GGA-PBEsol predicts that strontium hafnium oxide (space group #74) (uniaxial [100] strain of +0.5%) has a lattice constant a of 5.785 Å, a lattice constant b of 8.083 Å, a lattice constant c of 5.767 Å, a density of 7.738 g/cm³, a mean distance to the nearest neighbour of 2.154 Å and a shortest distance from Sr to its first shell of neighbours of 2.495 Å. Experimentally, unstrained SrHfO3 (perovskite) has a density of 7.74 g/cm³ (from unit-cell volume).
GGA-PBE gives Pt5InP (space group #123) (ε_biax = -0.5% in the (110) plane) a lattice constant a of 3.993 Å, a lattice constant c of 7.042 Å, a density of 16.59 g/cm³, a mean distance to the nearest neighbour of 2.554 Å, a shortest distance from In to its first shell of neighbours of 2.811 Å and a longest distance from In to its first shell of neighbours of 2.896 Å. In the lab, unstrained Pt5InP (tetragonal 1-5-1 layered structure, P4/mmm) shows a = 3.947, c = 6.974 Å (300 K, synchrotron powder XRD).
GGA-PBE gives Sn4GeSTe4 (space group #160) (ε_biax = +1% in the (11-20) plane) a lattice constant a of 4.408 Å, a lattice constant c of 55.74 Å, a density of 5.835 g/cm³, a mean distance to the nearest neighbour of 2.975 Å, a shortest distance from S to its first shell of neighbours of 2.815 Å and a longest distance from S to its first shell of neighbours of 3.202 Å.
GGA-PBEsol predicts that Ga4Al4P7As (space group P3m1) (+1% uniaxial strain along [0001]) has a lattice constant a of 3.859 Å, a lattice constant c of 25.70 Å, a density of 3.400 g/cm³, a mean distance to the nearest neighbour of 2.371 Å, a shortest distance from P to its first shell of neighbours of 2.367 Å and a longest distance from P to its first shell of neighbours of 2.391 Å.
GGA-PBE gives alpha′-Ag3In (space group Pm-3m) a lattice constant a of 4.236 Å, a density of 9.576 g/cm³ and a mean distance to the nearest neighbour of 2.995 Å. Measurements on it find a = 4.144 Å (diffraction).
GGA-PBEsol predicts that MgHgZnS3 (space group #156) (ε_biax = -0.8% in the (0001) plane) has a lattice constant a of 3.939 Å, a lattice constant c of 9.880 Å, a density of 4.834 g/cm³, a mean distance to the nearest neighbour of 2.397 Å, a shortest distance from Mg to its first shell of neighbours of 2.425 Å and a longest distance from Mg to its first shell of neighbours of 2.432 Å.
GGA-PBEsol predicts that Cu2InAlSe4 (space group #82) has a lattice constant a of 5.663 Å, a lattice constant c of 11.32 Å, a density of 5.350 g/cm³, a mean distance to the nearest neighbour of 2.423 Å, a shortest distance from Se to its first shell of neighbours of 2.391 Å and a longest distance from Se to its first shell of neighbours of 2.605 Å.
PBE+U predicts that KBa2Ni3O6 (space group #69) has a lattice constant a of 8.624 Å, a lattice constant b of 11.18 Å and a lattice constant c of 15.16 Å.
r2SCAN meta-GGA gives BaSrHf2O6 (space group #123) (uniaxial [001] strain of +0.5%) a lattice constant a of 4.130 Å, a lattice constant c of 8.310 Å, a density of 7.941 g/cm³, a mean distance to the nearest neighbour of 2.233 Å, a shortest distance from Hf to its first shell of neighbours of 2.049 Å and a longest distance from Hf to its first shell of neighbours of 2.106 Å.
GGA-PBEsol predicts that InGaSb2 (space group #156) has a lattice constant a of 4.453 Å, a lattice constant c of 7.354 Å, a density of 5.629 g/cm³ and a mean distance to the nearest neighbour of 2.698 Å.
GGA-PBEsol gives PbAs2O6 (space group P-31m) (at 7.5 GPa) a lattice constant a of 4.856 Å, a lattice constant c of 5.297 Å, a density of 6.955 g/cm³, a mean distance to the nearest neighbour of 1.903 Å, a shortest distance from O to its first shell of neighbours of 1.832 Å and a longest distance from O to its first shell of neighbours of 1.832 Å. In the lab, PbAs2O6 (P-31m) at ambient pressure shows a density of 6.42 g/cm³ (288 K, specific gravity 15/15 C, crystalline salt). In the lab, PbAs2O6 (PbSb2O6 type, P-31m) at ambient pressure shows a = 4.87, c = 5.49 Å.
PBE+D3(BJ) predicts that Al4Se3Te3 (space group #10) (ε_biax = -0.75% in the (001) plane) has a lattice constant a of 6.561 Å, a lattice constant b of 3.792 Å, a lattice constant c of 9.689 Å, a density of 5.110 g/cm³, a mean distance to the nearest neighbour of 2.580 Å and a shortest distance from Te to its first shell of neighbours of 2.641 Å.